Simulation summary

rSCAN gives ordered ZrS0.5Se1.5 in P3m1 a theoretical band gap of 0.4 eV.
r2SCAN meta-GGA gives NiIn3 in Immm (remark: doubtful: it includes the strain energy of another functional's geometry) a formation enthalpy of -0.1 eV atom⁻¹.
DFT-LDA gives β-Sn3N4 in P63/m a theoretical direct band gap of 0.625 eV. In experiments on Sn3N4 (γ, spinel, Fd-3m), the band gap is 1.6 eV (direct, approximate).
r2SCAN meta-GGA gives hcp yttrium (under uniaxial strain of -1.5% in the [11-20] direction) a volume per atom of 33 Å^3/atom. When unstrained Y (P63/mmc) is measured, the volume is 33.01 Å³/atom (diffraction).
DFT (PBE) predicts that ordered Mg0.25Zn0.75O in Cm has a formation enthalpy of -1.7 eV atom⁻¹.
PET-MAD-S 1.6 (machine-learned potential) predicts that ordered Hf1.5Ti0.5AlC in P-3m1 (P-3m1 ordering, 0% unlike pairs) has a formation enthalpy of -0.8 eV atom⁻¹.
r2SCAN meta-GGA predicts that Heusler YAu2In has a density of states within about 0.2 eV of the Fermi energy of 0.404 states/eV per atom and a mean Fermi speed of 8.769 10⁵ m/s.
r2SCAN meta-GGA gives CuPt-ordered GaAs0.5Sb0.5 a length of lattice vector a of 4.178 angstrom, a lattice constant c of 20.48 angstrom, a density of 5.408 g cm⁻³, a mean nearest-neighbour (NN) spacing of 2.508 angstrom, a min. As–1NN distance of 2.454 angstrom and a distance from arsenic to the furthest atom in its first coordination sphere of 2.529 angstrom.
AM05 predicts that TaWC2 in R-3m has a density of states at the Fermi energy of 0.364 states/eV per atom and a mean Fermi speed of 7.888 10⁵ m/s.
r2SCAN meta-GGA gives ordered Sn1.5Ge0.5SiN4 in Pm a volume per atom of 13 Å^3/atom.
DFT (PBE) predicts that Mg3CdZn2O6 in Cm (biaxially strained by -2% in the (001) plane) has a strain energy of 5.215 meV per atom and an average in-plane stress (tensile positive) of -3.172 GPa.
r²SCAN+rVV10 gives Ga3B3N5As in P3m1 (pressure: 1 GPa) a volume per atom of 10 Å^3/atom.